Simulation summary

* Ce2TeI2 in R-3m, no. 166, two-dimensional (2D) nanosheet, layer count 2: PBE+D3(BJ) work function 3.79 eV
* BiTl2SbSe4 in C2/m, no. 12, (010) facet, film thickness 10.5 Å: GGA-PBEsol work function 4.37 eV
* C40 VSi2 in P6_422, no. 181, (0001) facet, film thickness 4.2 Å: r2SCAN meta-GGA work function 4.35 eV [experimental value: VSi2 (P6222): work function = 3.2 eV (298 K)]
* MoTiSi2 in P2_1/m, no. 11, (010) facet, film thickness 4.0 Å: GGA-PBEsol work function 4.36 eV
* TlAs, (110) surface slab, ≈9 Å thick, As → Bi substitution at the outermost As sites: GGA-PBE work function 3.98 eV
* WC-type ZrS, (11-20) facet, film thickness 3.5 Å: GGA-PBE work function 4.32 eV
* TiAlO3 in R-3, (11-20) surface, 7.4 Å film: GGA-PBE work function 3.63 eV
* CoCu in C2/m, (100) surface, 8.2 Å film: GGA-PBE work function 4.83 eV
* B2 AgSc, (110) facet, film thickness 14.6 Å: GGA-PBEsol work function 3.69 eV
* BiZnK in P4/nmm, no. 129, (100) facet, film thickness 11.8 Å: DFT-LDA work function 3.31 eV
* TiSe in Pnma, (010) surface, 3.4 Å film: GGA-PBE work function 3.97 eV
* Rh, (110) surface slab, ~13 Å thick: GGA-PBE work function 4.66 eV
* ReNbSi in P-62m, no. 189, (10-10) facet, film thickness 11.8 Å: r2SCAN meta-GGA work function 4.53 eV
* B2 NiMn in Pm-3m, (110) surface, 12.2 Å film: WC work function 4.50 eV
* NbAs2 in I4/mmm, no. 139, (110) facet, film thickness 4.8 Å: GGA-PBEsol work function 4.58 eV
* monoclinic Ni3Se4, (110) facet, film thickness 3.5 Å: GGA-PBE work function 4.97 eV
* Fe in Fm-3m, no. 225, (001) facet, film thickness 9.1 Å: GGA-PBE (remark: doubtful) work function 4.82 eV [experimental value: Fe (Im-3m): work function = 4.4 eV ((001) face, approximate value)]
* FeCoNi in C2/m, (100) surface, 17.8 Å film: r2SCAN meta-GGA (remark: doubtful) work function 4.96 eV
* GaTe, point defect v_Ga^× in a sheet, periodic cell with 36 atoms: RPBE (remark: doubtful) work function 5.04 eV
* Pd, (111) facet, film thickness 20.5 Å: GGA-PBEsol work function 5.37 eV [experimental value: work function = 5.67 eV ((111) face, from a review of measurements)]
* TiSi in P6_3/mmc, no. 194, (10-10) facet, film thickness 11.8 Å: GGA-PBEsol work function 4.33 eV
* HfSTe in P3m1, no. 156, two-dimensional (2D) nanosheet, layer count 2: DFT-LDA (remark: doubtful) work function 4.89 eV
* VTa in P2_1/m, no. 11, (100) facet, film thickness 5.5 Å: GGA-PBE work function 3.66 eV
* AlCuTi2 in Pmmm, no. 47, (110) facet, film thickness 4.6 Å: DFT-LDA (remark: doubtful: the cells may differ in a second way, such as a distortion that only some of them made, so their differences needn't come from the stated change) work function 4.73 eV
* Co2Sb in P4/nmm, no. 129, (100) facet, film thickness 7.4 Å: GGA-PBEsol work function 4.60 eV
* NiCoSi4 in C2/m, no. 12, (001) facet, film thickness 12.9 Å: GGA-PBE work function 4.99 eV
* VSnS3Se in Cm, sheet, 1 layer: DFT-LDA (remark: doubtful) work function 5.78 eV
* TiSiGe in F222, (110) surface, 8.4 Å film: GGA-PBEsol work function 4.07 eV
* Nb2C in Pnma, (100) surface, 21.7 Å film: RPBE work function 3.12 eV
* Ag3As in P6_3/mmc, no. 194, (0001) facet, film thickness 4.8 Å: RPBE work function 4.24 eV
* Sc2SeTe2 in R-3m, no. 166, two-dimensional (2D) nanosheet, layer count 2: PBE+D3(BJ) work function 5.08 eV
* InCo2Sb in C2/m, no. 12, (100) facet, film thickness 12.1 Å: GGA-PBEsol work function 4.39 eV